Simulation summary

Task: estimate the GGA-PBEsol result for Ti2SnGeO8 (Immm).
Answer: lattice parameter a 5.968 Å, cell parameter along the b axis 6.504 Å, length of lattice vector c 6.542 Å, ρ 5.429 g cm⁻³, average nearest-neighbor distance 1.927 Å and shortest interatomic distance 1.884 Å

Task: estimate the PBE+D3(BJ) result for a Bi-for-Te substitution (BiTe) (site 2 of 3) in Mo4S3Se2Te3 (P3m1) (1/9 substitution).
Answer: lattice parameter a 3.291 Å, length of lattice vector c 25.79 Å, ⟨d⟩ from the doped site to its 3 NNs 2.874 Å and ΔV_atom/V_atom 0.068 %

Q: What does GGA-PBE give for Ga2AlAs3 (I-4m2)?
A: The lattice parameter a is 4.077 Å and the length of lattice vector c is 17.23 Å.

Q: What does GGA-PBEsol give for Al4PtRh2Ru (P4mm)?
A: The lattice parameter a is 3.015 Å, the length of lattice vector c is 11.79 Å, the ρ is 9.452 g cm⁻³, the average nearest-neighbor distance is 2.563 Å and the mean separation ⟨d⟩ between platinum and its 8 closest neighbors is 2.637 Å.

In experiments on PbSeO3 (P21/m), a = 4.544, b = 5.514, c = 6.634 Å (single crystal, single-crystal X-ray diffraction, on the paper's own axes) and the density is 7 g/cm³ (monoclinic, 298 K).
Task: estimate the GGA-PBE result for lead selenite (P2_1/m).
Answer: lattice parameter a 4.599 Å, cell parameter along the b axis 5.673 Å, length of lattice vector c 6.794 Å, ρ 6.567 g cm⁻³, average nearest-neighbor distance 1.880 Å and β (conventional cell) 107.6 deg

Task: estimate the r²SCAN result for a Pd-for-Pt substitution (PdPt) in NiPtTi2Si2 (Pmn2_1) (1/4 substitution).
Answer: lattice parameter a 3.713 Å, cell parameter along the b axis 6.239 Å, length of lattice vector c 7.198 Å, ⟨d⟩ from the doped site to its 12 NNs 2.704 Å and ΔV_atom/V_atom -0.076 %

Q: What does GGA-PBEsol give for a freestanding sheet of Pb2SSe?
A: The lattice parameter a is 4.249 Å, the cell parameter along the b axis is 4.258 Å, the average nearest-neighbor distance is 2.709 Å, the thickness t measured between outermost atomic centres is 2.802 Å and the mean separation ⟨d⟩ between lead and its 3 closest neighbors is 2.877 Å.

Task: estimate the GGA-PBE result for Ga3NAs2 (I-4m2).
Answer: lattice parameter a 3.801 Å, length of lattice vector c 15.92 Å, ρ 5.386 g cm⁻³, average nearest-neighbor distance 2.277 Å and shortest interatomic distance 2.134 Å

Task: estimate the GGA-PBEsol result for Ta3SbO10 (Pm).
Answer: lattice parameter a 5.287 Å, cell parameter along the b axis 3.537 Å and length of lattice vector c 12.42 Å

Measurements on NaCl (halite, Fm-3m) find a density of 2.165 g/cm³ (298 K).
Task: estimate the GGA-PBEsol result for sodium chloride (R-3m).
Answer: lattice parameter a 3.956 Å, length of lattice vector c 9.687 Å, ρ 2.217 g cm⁻³, average nearest-neighbor distance 2.797 Å and mean separation ⟨d⟩ between chlorine and its 6 closest neighbors 2.797 Å

Q: What does r²SCAN give for GaIn2P2As (P3m1)?
A: The lattice parameter a is 4.115 Å and the length of lattice vector c is 10.13 Å.

In experiments on MoN (hexagonal), the density is 9.18 g/cm³ (theoretical density).
Q: What does GGA-PBEsol give for NiAs-type molybdenum mononitride?
A: The lattice parameter a is 2.894 Å, the length of lattice vector c is 5.427 Å, the ρ is 9.274 g cm⁻³, the average nearest-neighbor distance is 2.153 Å and the shortest interatomic distance is 2.153 Å.

Q: What does LDA give for a Br-for-Se substitution (BrSe) (next to 3 Mg and 1 Zn) in ZnMgSe2 (R3m) (1/14 substitution)?
A: The lattice parameter a is 4.082 Å, the length of lattice vector c is 19.99 Å, the ⟨d⟩ from the doped site to its 4 NNs is 2.715 Å and the ΔV_atom/V_atom is 2.289 %.

In the lab, CuAu3 (Pm-3m) shows a = 3.965 Å (diffraction).
Q: What does r²SCAN give for L12 CuAu3?
A: The lattice parameter a is 4.013 Å.

Q: What does GGA-PBE give for Ba3C (P-31m)?
A: The lattice parameter a is 7.746 Å and the length of lattice vector c is 7.319 Å.

Task: estimate the r²SCAN result for CdMg2ZnO4 (Pm).
Answer: lattice parameter a 5.317 Å, cell parameter along the b axis 3.322 Å and length of lattice vector c 5.830 Å

Task: estimate the GGA-PBE result for a Ga-for-Sn substitution (GaSn) in Si2GeSn (R3m) (1/7 substitution).
Answer: lattice parameter a 4.067 Å, length of lattice vector c 20.38 Å, ⟨d⟩ from the doped site to its 4 NNs 2.440 Å and ΔV_atom/V_atom -1.980 %

Q: What does GGA-PBE give for AgCoO2 (P63/mmc)?
A: The lattice parameter a is 2.892 Å and the length of lattice vector c is 24.81 Å.

Q: What does GGA-PBEsol give for CoRh (R-3m)?
A: The lattice parameter a is 2.603 Å and the length of lattice vector c is 12.50 Å.

Q: What does PBE+D3(BJ) give for W substituting for Nb in SbNbS4 (P-6m2) (1 in 4)?
A: The lattice parameter a is 3.389 Å, the length of lattice vector c is 12.07 Å, the ⟨d⟩ from the doped site to its 6 NNs is 2.444 Å and the ΔV_atom/V_atom is -0.746 %.

Q: What does GGA-PBE give for SnSi3O8 (P2/m)?
A: The lattice parameter a is 4.352 Å, the cell parameter along the b axis is 2.830 Å and the length of lattice vector c is 8.853 Å.

Q: What does GGA-PBEsol give for ZnCdSSe (R3m)?
A: The lattice parameter a is 4.045 Å and the length of lattice vector c is 19.86 Å.

Task: estimate the GGA-PBEsol result for Nb substituting for Mo in WMo (Cmmm) (25% Nb).
Answer: lattice parameter a 3.154 Å, cell parameter along the b axis 4.459 Å, length of lattice vector c 4.468 Å, ⟨d⟩ from the doped site to its 8 NNs 2.733 Å and ΔV_atom/V_atom 1.397 %

Q: What does PBE+D3(BJ) give for an Au-for-Mg substitution (AuMg) in beta-magnesium chloride (P-3m1) (1/9 substitution)?
A: The lattice parameter a is 3.627 Å, the length of lattice vector c is 5.884 Å, the ⟨d⟩ from the doped site to its 6 NNs is 2.616 Å and the ΔV_atom/V_atom is 2.098 %.

Task: estimate the GGA-PBEsol result for BiIn7 (P-6m2).
Answer: lattice parameter a 6.648 Å and length of lattice vector c 5.545 Å

Task: estimate the GGA-PBE result for a N-for-O substitution (NO) (site 3 of 4) in Ge3SiO8 (P2/m) (with 12.5% nitrogen).
Answer: lattice parameter a 4.447 Å, cell parameter along the b axis 2.872 Å, length of lattice vector c 8.915 Å, ⟨d⟩ from the doped site to its 3 NNs 1.897 Å and ΔV_atom/V_atom 1.833 %

Task: estimate the GGA-PBEsol result for a Ba-for-K substitution (BaK) in potassium tetrachloropalladate(II) (P4/mmm) (doped at 1 in 8, biaxially strained by +0.75% in the (001) plane).
Answer: lattice parameter a 7.037 Å, length of lattice vector c 4.052 Å, ⟨d⟩ from the doped site to its 8 NNs 3.133 Å and ΔV_atom/V_atom -0.579 %

Q: What does r²SCAN give for LaB2 (Fmmm)?
A: The lattice parameter a is 5.763 Å, the cell parameter along the b axis is 5.754 Å, the length of lattice vector c is 7.004 Å, the ρ is 4.591 g cm⁻³, the average nearest-neighbor distance is 1.932 Å and the average B nearest-neighbor distance is 1.530 Å.

Q: What does GGA-PBE give for a Hf-for-Zr substitution (HfZr) in Co7Zr4Ge6 (Im-3m) (with 25% hafnium)?
A: The lattice parameter a is 7.874 Å, the ⟨d⟩ from the doped site to its 12 NNs is 2.806 Å and the ΔV_atom/V_atom is -0.276 %.

Q: What does GGA-PBE give for a Si-for-Al substitution (SiAl) in wurtzite aluminum nitride (1/24 substitution)?
A: The lattice parameter a is 3.125 Å, the length of lattice vector c is 5.037 Å, the ⟨d⟩ from the doped site to its 4 NNs is 1.795 Å and the ΔV_atom/V_atom is 0.163 %.

Task: estimate the r²SCAN+D3(BJ) result for Si substituting for Ga (site 1 of 3) in InGa3Se3S (P3m1) (1 in 12).
Answer: lattice parameter a 3.781 Å, length of lattice vector c 16.09 Å, ⟨d⟩ from the doped site to its 4 NNs 2.312 Å and ΔV_atom/V_atom -0.019 %

Q: What does GGA-PBEsol give for Al2InAs3 (I-4m2)?
A: The lattice parameter a is 4.110 Å, the length of lattice vector c is 17.45 Å, the ρ is 4.436 g cm⁻³, the average nearest-neighbor distance is 2.493 Å and the mean separation ⟨d⟩ between indium and its 4 closest neighbors is 2.609 Å.